Computed values

compound  symmetry  functional  remark  calculated band gap Eg [eV]  expt.
La6UO12  R-3, #148  DFT (r2SCAN)  -  2.22  -
Sc2(TeO3)3  P2_1/c, #14  DFT (r2SCAN)  -  3.79  -
Cs2MgH4  I4/mmm, #139  DFT (r2SCAN)  -  3.53  -
TaIr7  Fm-3m, #225  DFT (r2SCAN)  -  0.00  -
BaTi(AsO4)2  C2/m  DFT (r2SCAN)  -  3.04  -
Ag2ZnSiO4  I-4, #82  DFT (r2SCAN)  -  0.89  -
Sr2Mn3Bi2O2  I4/mmm  DFT (r2SCAN)  -  0.00  -
Ni3Sn-type Mn3Sn  -  DFT (r2SCAN)  -  0.00  band gap 0 eV (a metal, no gap)
AgAlP2Se6  C2  r²SCAN+rVV10  -  1.46  AgAlP2Se6 (monoclinic): band gap 2.42 eV
cubic SrMnO3  -  r²SCAN+U  -  0.83  SrMnO3 (4H hexagonal perovskite, P63/mmc): band gap 2.5 eV (film, UV-Vis transmission)
LuWO4  P2/c, #13  r²SCAN+U  -  1.54  -
BaGe4O9  P321, #150  DFT (r2SCAN)  -  4.04  -
Zr2NiAs2  P6_3/mmc, #194  DFT (r2SCAN)  -  0.00  -
NaCl  -  DFT (r2SCAN)  -  5.97  band gap 8.5 eV (NaCl structure, approximate value)
LaMgAuP2  P3m1, #156  DFT (r2SCAN)  -  0.61  -
α-TiNI  Pmmn, #59  r²SCAN+rVV10  -  0.06  -
Sm3MnAlS7  P6_3, #173  DFT (r2SCAN)  4f levels left out  1.86  -
CsFeI3  C2/c, #15  r²SCAN+U+rVV10  -  2.50  -
NaCaVO4  Cmcm, #63  DFT (r2SCAN)  -  4.09  -
Mn(BF4)2  Pnma  r²SCAN+U  -  6.59  -
TlLuTe2  R-3m  r²SCAN+rVV10  -  0.73  -
Ag3NSeO3  R3c, #161  DFT (r2SCAN)  -  0.94  -
SrCr4Se8  R-3m, #166  r²SCAN+rVV10  -  0.00  -
SrYGa3O7  Cmm2, #35  DFT (r2SCAN)  -  3.92  -
orthorhombic SiP  Cmc2_1, #36  r²SCAN+rVV10  -  1.41  band gap 1.71 eV
Na2HPO4·H2O  P-1, #2  DFT (r2SCAN)  -  5.70  -
pyrochlore Nd2Pt2O7  -  DFT (r2SCAN)  4f levels left out  1.38  -
NiS2O6F2  P-3, #147  r²SCAN+U+rVV10  -  4.58  -
ThCu2P2  P-3m1, #164  DFT (r2SCAN)  -  0.24  -
SrMn3(PO4)3  Imma  r²SCAN+U  -  0.56  -
BaB2S4  Cc, #9  DFT (r2SCAN)  -  3.03  -
Ga4V2O9  P-3c1, #165  r²SCAN+U  -  1.03  -